Simulation summary

GFN1-xTB (tight binding) predicts that NbW2MoS8 (space group #156) (at 1 GPa) has a volume of 16.7 A^3/atom.

DFT (PBEsol) predicts that ordered ScGa0.5Al0.5O3 (space group #146) has a volume of 10.2 A^3/atom.

PET-OMAD-S (machine-learned potential) predicts that Hf5TiN6 (space group #123) (+1% uniaxial strain along [100]) has a volume of 11.1 A^3/atom.

PET-MAD-S 1.6 (machine-learned potential) gives C54 titanium disilicide (-2.4% biaxial strain in the (010) plane) a volume of 13.3 A^3/atom. When unstrained TiSi2 (Fddd) is measured, the volume is 14.14 Å³/atom (diffraction).